formula & space group & method & heat of formation [eV per atom] & experiment \\
\hline
Rb4K3NaO4 & P-43m & DFT-r2SCAN & -1.09 & - \\
Fe2CoRh & Fm-3m & DFT-r2SCAN & -0.19 & - \\
rhombohedral AlI$_{3}$ & R$\bar{3}$ & HSE06+D3 & -0.72 & AlI3 (P21/c): formation enthalpy -313.8 kJ/mol (298 K) \\
Mn2AuH & I-4m2 & DFT-r2SCAN & -0.17 & - \\
tetragonal Li$_{2}$Cd$_{3}$PbBi$_{4}$ & P4/mmm & DFT-r2SCAN & -0.04 & - \\
orthorhombic BeHI & Pna2$_{1}$ & DFT-r2SCAN & -0.34 & - \\
YBr3 & R-3 & r2SCAN+rVV10 & -2.13 & formation enthalpy -845.6 kJ/mol (298 K, solution calorimetry in 4 N HX) \\
rhombohedral TlPd$_{2}$Se$_{3}$ & R$\bar{3}$m & r2SCAN+rVV10 & -0.43 & - \\
tetragonal RaBaZnN$_{2}$ & P4/mmm & r2SCAN+rVV10 & -0.57 & - \\
cubic LiPdH$_{3}$ & Pm$\bar{3}$m & DFT-r2SCAN & -0.30 & - \\
PbSn3S4 & Cmc21 & r2SCAN+rVV10 & -0.56 & - \\
orthorhombic GeBrF & Aem2 & r2SCAN+D4 & -1.36 & - \\